Simulation summary

r2SCAN+rVV10 run on GdIn13Se21 (gadolinium indium selenide) [P3, trigonal] finished: theoretical density = 5.67 g cm⁻³, energy above the convex hull of competing phases = 15 meV atom⁻¹, E_coh per atom = 3.49 eV per atom
hybrid DFT (HSE06) run on S3 Se1 Si1 Th1 [C2, monoclinic] finished: theoretical direct gap Eg^dir = 2.72 eV, theoretical Eg^SOC = 2.66 eV
DFT (r2SCAN) run on TaW2Ge (tantalum tungsten germanide) [P4/nmm, tetragonal] finished: theoretical density = 15.96 g cm⁻³, energy above the convex hull of competing phases = 122 meV atom⁻¹, E_coh per atom = 6.99 eV per atom, density of states at the Fermi energy = 0.33 per eV per atom
DFT (r2SCAN) run on B4 Ba2 In4 La1 N4 [P3m1, trigonal] finished: theoretical density = 5.03 g cm⁻³, E_coh per atom = 5.06 eV per atom, density of states at the Fermi energy = 0.24 per eV per atom
DFT (r2SCAN) run on W6Fe6C (tungsten iron carbide) [Fd-3m, cubic] finished: atomic volume = 13 Å³ per atom; vs expt.: volume = 12.56 Å³/atom (diffraction)
a fit to the RPA's screening (on r2SCAN's bands) run on Ag1 Ge1 Hg1 K1 S4 [I-4, tetragonal] finished: screening parameter = 1.22 Å⁻¹
DFT (r2SCAN) run on Pd5Cu2Ga [P4/mmm] finished: rigidity modulus = 38 GPa, Young's modulus = 106 GPa
DFT (r2SCAN) run on ordered TaCo2Ga0.75Al0.25 [P4/mmm, tetragonal] finished: atomic volume = 13 Å³ per atom
DFT (r2SCAN) run on La4IrIn12 intermetallic [Im-3m, cubic] finished: atomic volume = 26 Å³ per atom
the study of doping limits (r2SCAN, against HSE06's band edges) run on Ba1 Bi1 Cl1 O2 [Cmcm, orthorhombic] finished: p-type doping limit above the VBM = 0.70 eV, n-type doping limit below the conduction band minimum = 0.66 eV
DFT (r2SCAN) run on ordered ScAs0.5P0.5 [P4/nmm, tetragonal], (001) surface plane finished: surface energy σ = 0.7 J m-2
DFT (r2SCAN) run on ScIrAl2 intermetallic [Cmcm, orthorhombic] finished: magnetic moment per atom = 0.0 μB/atom
DFT (r2SCAN) run on LiVW3S8 [P63/mmc], face: (0 0 1) finished: mean specific surface energy of the Wulff polyhedron = 0.44 J m-2, relative area of the most exposed facet family in the Wulff construction = 69 %, equilibrium crystal shape (ECS) flatness = 6.12, elongation of the Wulff polyhedron = 1, energy of formation for a particle 5 nanometres in size = -0.930 eV per atom, relative area of the {0001} form in the equilibrium morphology = 69 %
DFT (r2SCAN) run on B4 C4 Nb5 Ta2 [Immm, orthorhombic] finished: rigidity modulus = 202 GPa, Young's modulus = 494 GPa
DFT (r2SCAN) run on HfZrC (hafnium zirconium carbide) [R3m, rhombohedral], (10-14) surface plane finished: surface energy σ = 1.9 J m-2
hybrid DFT (HSE06) run on N7 Si4 Ta1 [P6_3mc, hexagonal] finished: theoretical direct gap Eg^dir = 3.00 eV, theoretical Eg^SOC = 2.94 eV, theoretical density = 4.81 g cm⁻³, energy above the convex hull of competing phases = 168 meV atom⁻¹